Simulation summary

MoIr7 (Fm-3m); DFT (PBEsol); softest optical mode frequency at q = 0 (negative if unstable): 97.62 cm⁻¹; EPC constant λ: 0.358; electronic mean free path at T = 300 K: 9.016 nm
Li3CeBi2 (#164); r2SCAN meta-GGA; atomic volume: 24.2 Å^3/atom [expt.: volume = 23.63 Å³/atom (200 K, diffraction)]
MnCoPtNi (Pmmm), -1.5% biaxial strain in the (001) plane; HSE06 hybrid DFT; softest optical mode frequency at q = 0 (negative if unstable): 149.2 cm⁻¹
K2AuP (Cmcm); PET-OMAD-S (machine-learned potential); bulk modulus B0: 22 GPa
Hf4AuC2As (#187); HSE06 hybrid DFT; computed E_gap: 0.00 eV
VMn3Ge2C2 (#156); r2SCAN meta-GGA; atomic volume: 11.3 Å^3/atom
InGa2AlSb2As2 (#8), uniaxial ε_[001] = -3%, ε⊥ = 0; r2SCAN meta-GGA; softest optical mode frequency at q = 0 (negative if unstable): 47.04 cm⁻¹
WAl3 (Pm-3m); HSE06 hybrid DFT; atomic volume: 15.0 Å^3/atom
CuCNTe (#186); DFT (PBEsol); conduction-band effective mass: 0.67 mₑ
Li2HgSnTe4 (#121); r2SCAN meta-GGA; ρ: 5.306 g/cm3; nearest-neighbor distance averaged over all atoms: 2.758 Å; lattice parameter a: 6.404 Å; mean distance d_avg of the 4 nearest atoms from the Li site: 2.738 Å
ZrSi5N8 (#216); DFT (PBEsol); static dielectric constant ε0: 15.8
ZrSn2GeO8 (#82); SG4; atomic volume: 10.9 Å^3/atom